compound & symmetry & system & measured & functional & remark & result \\
\hline
CsRbAs2O4 & Pmc21 & - & - & r2SCAN & - & V/N 21.3 Å^3/atom \\
fluorite-type SrCl$_2$ & Fm-3m & - & electronic permittivity = 2.86 (Lorentz-oscillator analysis of infrared reflectivity), refractive index = 1.65 (at 589 nm) & PBEsol & - & orientationally averaged electronic relative permittivity ε$_r$,∞ 3.018; direction-averaged n(0) 1.737; birefringence (n$_e$ − n$_o$) 0.000 \\
MoPBr & - & 2D slab & - & HSE06 & doubtful & VBM depth below vacuum 3.83 eV \\
(11-20) WC-type MoN surface & - & slab thickness = 4.3 Å & - & PBE & - & DOS within ~0.2 eV of E$_F$ 0.755 states/eV per atom \\
SnPtS4 & - & sheet & - & PBEsol & - & m$_e$* 0.56 m₀ \\
(001) monoclinic RuNiGeSi surface & P2$_1$ & slab thickness = 9.4 Å & - & PBE & - & vacuum work function 4.50 eV \\
LuScOs4 & P63mc & - & - & PET-OMat-S (machine-learned potential) & - & V/N 17.2 Å^3/atom \\
orthorhombic Pb$_2$HfZrO$_6$ & Pmm2 & - & - & SevenNet-0 (machine-learned potential) & - & V/N 14.9 Å^3/atom \\